First-principles data

GW (G₀W₀@PBEsol) predicts that SrCa5O6 [C2/m] (-0.5% biaxial strain in the (001) plane) has a calculated electronic band gap of 5.67 eV.
PET-OMAD-S (machine-learned potential) gives ordered In0.5Al0.5Se [R3m, #160] a B_0 of 50 GPa.
HISS gives AuPt6As [Fm-3m, #225] a volume per atom of 15.4 Å³/atom.
DFT-LDA predicts that BiInTi6 [Pm-3, #200] has a volume per atom of 17.1 Å³/atom.
BLYP gives Ag2LiSO4F [P-42m, #111] a hole effective mass (harmonic mean over directions) of 1.389 m_0 and a max. Γ phonon freq. (computed cell) of 931.9 cm-1.
r2SCAN+D4 predicts that orthorhombic indium monosulfide [Pnnm, #58] has a volume per atom of 24.0 Å³/atom. As measured, it has a volume of 23.29 Å³/atom (diffraction).
DFT (PBEsol) predicts that ZnBeSi2As4 [I-42m, #121] has a Debye temperature from elastic constants of 411.0 K.
PBEsol+U predicts that CdBaOS [P63mc, #186] has a B_0 of 57 GPa.
HSE06 hybrid DFT gives LuBaTe2 [R-3m, #166] a calculated electronic band gap of 0.00 eV.
DFT (PBEsol) gives SnAgCsCl6 [P312, #149] (under +4.5% shear between [11-20] and [1-100]) a calculated smallest direct gap of 1.702 eV.
DFT (PBEsol) predicts that Al2TiSr3O9 [P-3m1, #164] (-1% equibiaxial strain in (0001)) has a frequency of the lowest Γ-point optical mode (negative values denote imaginary frequencies) of 126.3 cm-1.
DFT (PBEsol) predicts that AlScBiLaO6 [R3, #146] has a frequency of the lowest Γ-point optical mode (negative values denote imaginary frequencies) of 89.20 cm-1.